Calculated properties

MACE-MPA-0 (machine-learned potential) gives tetragonal Ti2Ni (space group I4/mmm) a lowest zone-centre optic mode frequency (negative when imaginary) of 153.4 cm^-1.
r²SCAN gives monoclinic Fr6H2BrCl3 (space group Cm) ((100)-plane biaxial strain: +3%, cell clamped out of plane) a nearest-neighbor distance averaged over all atoms of 3.523 Å, a shortest Cl–X distance (X in the first shell) of 3.600 Å and a longest Cl bond length in the first coordination shell of 3.647 Å.
GGA-PBEsol gives monoclinic BeZn3Se4 (space group Pm) ((010)-plane biaxial strain: +0.8%) a static dielectric constant of 10.
LAK gives TiNi2In (space group Fm-3m) a V/N of 15 Å³ per atom.
r²SCAN predicts that C11b Zr2Pd has an elastic modulus C13 of 106.8 GPa, an elastic modulus C33 of 156.1 GPa, an elastic modulus C44 of 63.89 GPa, a polycrystalline Poisson's ratio ν (Hill average) of 0.327, a v_L (polycrystal) of 4.983 km s⁻¹ and a polycrystalline transverse sound velocity of 2.527 km s⁻¹.
GGA-PBEsol gives orthorhombic ordered Zn0.5Cd0.5S0.25Se0.5Te0.25 (space group Amm2) a V/N of 26 Å³ per atom.
DD-r2SCANH+SOC gives tetragonal ordered ZnS0.75Se0.25 (space group P-4m2) (P = 4 GPa) a calculated electronic band gap of 3.7 eV.
EAM (force field) predicts that Heusler TiCo2Al (uniaxial strain ε = +1% along [110]) has a V/N of 14 Å³ per atom.
SCAN predicts that cubic IrGa2 (space group Fm-3m) has a V/N of 16 Å³ per atom. Experiment gives IrGa2 (Cmcm) a volume of 15.32 Å³/atom (diffraction).
MN15-L gives tetragonal LaCr2Ge2C (space group P4/mmm) a calculated electronic band gap of 0.0 eV.
GGA-PBEsol gives Nb3Rh (space group Fm-3m) a formation enthalpy of -0.2 eV atom⁻¹.
GGA-PBEsol gives LuAu4In (space group Cmmm) a N(E) within ~0.2 eV of E_F of 0.329 states/eV per atom, a G_VRH of 35.56 GPa, a modulus of elasticity (Hill average) of 97.62 GPa, an isotropically averaged Drude plasma energy of 5.274 eV, a (ρλ)_avg over directions of 14.07 10⁻¹⁶ Ω m² and a polycrystalline Poisson's ratio ν (Hill average) of 0.372.
LDA predicts that Hf3Se5Te (space group P3m1) (remark: doubtful: it includes the strain energy of another functional's geometry) has a formation enthalpy of -1.2 eV atom⁻¹.
r²SCAN predicts that trigonal BAl2As3 (space group P3m1) has a calculated E_g (direct) of 0.704 eV.
r²SCAN predicts that D022 VNi3 (space group I4/mmm) (+1.5% biaxial strain in the (001) plane) has a N(E) within ~0.2 eV of E_F of 0.609 states/eV per atom, a mean Fermi speed of 2.881 10⁵ m/s, a total energy per atom referenced to zero strain of 4.805 meV/atom and a mean biaxial stress (tension positive) of 4.628 GPa.
HSE predicts that orthorhombic ordered Zr0.5Ti1.5Pd (space group Amm2) has a V/N of 17 Å³ per atom.